PET-MAD-S 1.6 (machine-learned potential) predicts that trigonal In-Al-Bi compound In2AlBi3 (P3m1) has a softest optical mode frequency at q = 0 (negative if unstable) of 27.57 cm⁻¹.
MACE-MPA-0 (machine-learned potential) gives tetragonal La$_2$FeAl$_8$ intermetallic (P4/mmm) a mean atomic volume of 19.7 Å³ per atom.
DFT-PBEsol predicts that tetragonal IrPd$_3$Si$_4$ (iridium palladium silicide) (P4mm) has a mean atomic volume of 14.0 Å³ per atom.
DFT-HSE06 gives orthorhombic Si$_3$Ge$_5$ (Pmm2) (-0.75% isotropic strain within the (100) plane) a calculated energy gap of 0.97 eV.
GFN1-xTB (tight binding) predicts that trigonal WNbS$_3$Se (P3m1) ((0001) biaxial strain, ε$_∥$ = +2.4%, ε$_⊥$ = 0) (remark: doubtful: the average over energy may be far from the value at the Fermi level itself, and can even change the other way) has a DOS within ~0.2 eV of E$_F$ of 0.806 states/eV per atom.
DFT-r2SCAN gives hexagonal GeTe (P6$_3$/mmc) (remark: doubtful: it includes the strain energy of another functional's geometry) an enthalpy of formation of 0.08 eV/atom. Experiment gives GeTe (R3m) a formation enthalpy of -7.8 kcal/mol, or -0.169 eV/atom (298 K).
DFT-r2SCAN predicts that rhombohedral CeB$_3$C$_3$ (R3m) (remark: doubtful) has a DOS within ~0.2 eV of E$_F$ of 0.277 states/eV per atom, a spin polarization P close to the Fermi level of 42.49 % and a largest single-site spin moment (m$_{max}$) of 0.595 Bohr magnetons.
vdW-DF-C09 predicts that YCo5 (P6/mmm) has a DOS within ~0.2 eV of E$_F$ of 1.652 states/eV per atom, a spin polarization P close to the Fermi level of -69.33 % and a largest single-site spin moment (m$_{max}$) of 1.373 Bohr magnetons. When it is measured, the ordered moment is 1.74 μB (CaCu5 type, for Co, neutron diffraction).
SevenNet-0+D3(BJ) (machine-learned potential) gives cubic Sc$_3$AlN$_4$ (scandium aluminum nitride) (P$\bar{4}$3m) (-1.5% uniaxial strain parallel to [110]) a softest optical mode frequency at q = 0 (negative if unstable) of 207.7 cm⁻¹.
DFT-r2SCAN predicts that orthorhombic AlTaO$_4$ (aluminum tantalum oxide) (Cmc2$_1$) ([001], [010] shear strain component = +6.75%) (remark: doubtful) has a directionally averaged hole effective mass (harmonic mean) of 1.383 m_0.
BLYP gives Mo7CrN8 (P3m1) an enthalpy of formation of -0.58 eV/atom.
DFT-PBEsol gives rhombohedral In$_2$Ga$_3$N$_5$ (indium gallium nitride) (R3m) (+2% isotropic strain within the (0001) plane) a mean atomic volume of 13.4 Å³ per atom.
DFT-PBEsol predicts that trigonal NiMnAsBr (P3m1) (under 8 GPa pressure) has a magnetic moment of 0.72 μ_B/atom.
Tersoff (force field) gives rhombohedral GeSi$_3$ (R3m) (-2.4% isotropic strain within the (0001) plane) a strain energy per atom of 15.94 meV atom⁻¹ and an average in-plane stress (tensile positive) of -5.292 GPa.
DFT-r2SCAN predicts that MgZnSc4O8 (F-43m) has a mean atomic volume of 12.0 Å³ per atom.
DFT-PBEsol predicts that zinc-blende BP (F-43m) has a modulus of rigidity (Hill average) of 163.6 GPa, a Hill-averaged Young's modulus of 371.0 GPa, a stiffness matrix element C11 of 345.9 GPa, a stiffness matrix element C12 of 80.69 GPa and a stiffness matrix element C44 of 188.2 GPa. Experimentally, BP (F-43m) has a shear modulus of 157 GPa (polycrystal, derived from nanoindentation modulus and X-ray bulk modulus), a Young's modulus of 324 GPa, a C11 of 315 GPa (293 K), a C12 of 100 GPa (293 K) and a C44 of 190 GPa (single crystal, picosecond interferometry at room temperature).
DFT (LDA) gives ZnO (zinc oxide) a calculated energy gap of 0.67 eV. In experiments on it, the band gap is 3.2 eV (bulk).
PBEsol+D3(BJ) predicts that trigonal LiNaSO (P3m1) (under 20 GPa pressure) has a mean atomic volume of 11.6 Å³ per atom.
SCAN predicts that trigonal Hf$_2$Nb intermetallic (P$\bar{3}$m1) (remark: doubtful: it includes the strain energy of another functional's geometry) has an enthalpy of formation of 0.16 eV/atom.
DFT-PBE gives trigonal Si$_2$GeSn (P3m1) (-2% isotropic strain within the (0001) plane) a strain energy per atom of 9.999 meV atom⁻¹ and an average in-plane stress (tensile positive) of -3.229 GPa.
DFT-PBE gives tetragonal SnCsClI$_2$ (P4/mmm) (under 2 GPa pressure) a mean atomic volume of 40.9 Å³ per atom.
DFT (LDA) predicts that Co5Cu3 (Fmm2) (-1.5% biaxial strain in the (010) plane, other dimensions held) has a magnetic moment of 0.92 μ_B/atom.
PBEsol+D3 predicts that wurtzite GaAs ((10$\bar{1}$0) biaxial strain, ε$_∥$ = +2%, ε$_⊥$ = 0) (remark: without LO-TO splitting) has a top zone-centre optical mode of 262 cm⁻¹. As measured, GaAs (P63mc) has a highest zone-centre phonon of 267 cm⁻¹ (nanostructure, Raman scattering at room temperature).
DFT-PBEsol gives trigonal YAl$_5$N$_6$ (yttrium aluminum nitride) (P$\bar{3}$m1) (fixed YGa$_5$N$_6$ cell) a directionally averaged hole effective mass (harmonic mean) of 0.448 m_0.
DFT (LDA) gives AlTi$_4$N$_3$ MAX phase an enthalpy of formation of -2.02 eV/atom.
DFT-r2SCAN predicts that monoclinic Cu$_2$In$_3$ intermetallic (C2/m) has a unit-cell edge length a of 5.682 Å, a b-axis length of 3.227 Å, a length of lattice vector c of 10.74 Å, a ρ of 8.066 g cm⁻³, a mean NN distance of 2.724 Å and a β (conventional cell) of 99.72 °.
rev-vdW-DF2 predicts that monoclinic Sn$_2$Ge$_2$SeTe$_3$ (Pm) (-0.75% uniaxial strain parallel to [100]) has a calculated minimum direct energy gap of 0.365 eV.
HSE06@PBE gives Ge2SiN4 (Cc) (+3% biaxial strain in the (100) plane, other dimensions held) a calculated energy gap of 3.33 eV.
PBE+D3(BJ) predicts that rhombohedral GaIn$_3$Se$_2$S$_2$ (R3m) (-1% isotropic strain within the (0001) plane) has a directionally averaged hole effective mass (harmonic mean) of 0.259 m_0.
MACE-MPA-0+D3(BJ) (machine-learned potential) gives trigonal Mg$_2$AsCl (P3m1) ((0001) biaxial strain, ε$_∥$ = +2.4%, ε$_⊥$ = 0) a strain energy per atom of 9.462 meV atom⁻¹ and an average in-plane stress (tensile positive) of 2.627 GPa.
PET-OMat-S (machine-learned potential) predicts that rhombohedral In$_2$Ga$_2$AlAs$_5$ (indium gallium aluminum arsenide) (R3m) (+0.5% uniaxial strain parallel to [11$\bar{2}$0]) has a strain energy per atom of 0.156 meV atom⁻¹ and a σ (uniaxial, tension positive) of 0.388 GPa.
DFT (LDA) gives rhombohedral Li$_2$Zn$_2$GaSb (lithium zinc gallium antimonide) (R3m) a DOS within ~0.2 eV of E$_F$ of 0.277 states/eV per atom.